post-perovskite MgGeO3 (Cmcm)
functional: DFT-LDA
theoretical energy gap: 2.88 eV
lab value: MgGeO3 (Pbca): optical gap 5.68 eV (polycrystal, 295 K, diffuse reflectance)

Cu₂CaSrF₈ (I422), constrained to the SrCaAg₂F₈ lattice
functional: DFT (r2SCAN)
mean nearest-neighbour distance: 2.023 angstrom
average Cu-site bond length (4 nearest neighbors): 1.926 angstrom

Co3Pt5 (Cmmm), spins alternating (100) planes
functional: DFT (PBEsol)
volume per atom: 13.5 Å3/atom

Ag₄V (C2/m)
functional: DFT (PBEsol)
volume per atom: 16.3 Å3/atom